Simulation summary

Formula & Symmetry & Case & Functional & V/N [Å³/atom] & lab value \\
\hline
GaAlP2 & P-4m2 & -2.4% biaxial strain in the (110) plane & PET-OMat-S (machine-learned potential) & 20.3 & - \\
Cs₃SO₄H & P4̄3m & - & HSE06 & 24.3 & - \\
LuMgNO & P4/mmm & +2% biaxial strain parallel to (110) & rSCAN & 12.3 & - \\
SO₃ & P2₁/c & - & HSE06+D3(BJ) & 13.3 & volume 13.78 Å³/atom (diffraction) \\
CdSnZn₂Te₄ & I4̄ & uniaxial [001] strain of +1.5% & PET-OMat-S (machine-learned potential) & 35.3 & - \\
SrAg₂GaGe & I4mm & - & HSE06 & 22.0 & - \\
TiNi5 & Cmmm & - & PBEsol & 11.0 & - \\
MoOCl₄ & I4 & - & r2SCAN+D3(BJ) & 23.3 & - \\
TiRuGa & P6̄2m & - & PBEsol & 14.4 & - \\
Mg₄SSe₃ & Pm3̄m & uniaxial [001] strain of -1% & r2SCAN & 19.6 & - \\
Mg6Zr2NbPb3 & C2/m & - & MACE-MPA-0 (machine-learned potential) & 21.8 & - \\
ZrRuPtZn & Pmmm & - & SevenNet-l3i5 (machine-learned potential) & 16.2 & - \\